Simulation summary

When Hg2SSe (space group P3m1) (-2.25% biaxial strain in the (0001) plane) is calculated with PBE0, the calculated minimum vertical band gap is 0.684 eV.
When ordered Ge₀.₅Si₀.₅SSe (space group C2, No. 5) (uniaxially strained by -0.5% along [001]) is calculated with HSE06@PBE, the calculated minimum vertical band gap is 2.618 eV.
We ran PBE+U on V₂ZnCdO₇ (space group C2, No. 5) (+0.75% (001) biaxial strain) and found that its calculated minimum vertical band gap is 2.742 eV.
When Ga₂BaAs₂ (space group P2₁/c, No. 14) (+2.4% (001) biaxial strain) is calculated with PBE0, the calculated minimum vertical band gap is 2.527 eV.
We ran GGA-PBEsol on ordered ZnSn₀.₅Ge₀.₅O₃ (space group C2/m, No. 12) (under uniaxial strain of +2% in the [001] direction, other dimensions fixed) and found that its calculated minimum vertical band gap is 1.394 eV.
When Zn3Cd4SeTe6 (space group Cm) is calculated with HSE06@PBE, the calculated minimum vertical band gap is 1.560 eV.
When ordered W₀.₅Mo₀.₅Se₂ (space group Pmma, No. 51) (+2% (100) biaxial strain) is calculated with HSE06@PBE, the calculated minimum vertical band gap is 1.589 eV. In the lab, unstrained W0.5Mo0.5Se2 (alloy, P63/mmc) shows a smallest direct gap of 1.6 eV (80 K, reflectance).
When an atomically thin sheet of Sb₂S₃ is calculated with PBE+D4, the calculated minimum vertical band gap is 1.235 eV.
When PtSnSe₄ (space group P2₁/m, No. 11) is calculated with r²SCAN, the calculated minimum vertical band gap is 0.445 eV.
When ZrSiC2 (space group P63mc) (-3% biaxial strain in the (10-10) plane) is calculated with GGA-PBE (remark: doubtful: the k-points may have missed a band edge, or a crossing of bands), the calculated minimum vertical band gap is 0.777 eV.
We ran GW (G0W0 from PBE) on GeSi₅ (space group I-4m2, No. 119) and found that its calculated minimum vertical band gap is 1.104 eV.
When GeCP₂H₅I₃ (space group Amm2, No. 38) is calculated with r²SCAN, the calculated minimum vertical band gap is 1.521 eV.
When H₂SnMoO₆ (space group R-3, No. 148) is calculated with GW (G0W0 from PBE), the calculated minimum vertical band gap is 2.788 eV.
When ordered Sc₀.₇₅Al₀.₂₅N (space group Pmmm, No. 47) is calculated with rev-vdW-DF2, the calculated minimum vertical band gap is 0.283 eV.
We ran r²SCAN on BeNaRbF₄ (space group P6₃, No. 173) (using the KNaBeF₄ cell parameters) and found that its calculated minimum vertical band gap is 7.294 eV.
We ran HSE on PdK₂C₂ (space group P-3m1, No. 164) (under uniaxial strain of +2.4% in the [0001] direction, other dimensions fixed) and found that its calculated minimum vertical band gap is 2.430 eV. When unstrained PdK2C2 (P-3m1) is measured, the smallest direct gap is 2.55 eV (powder, diffuse reflectance).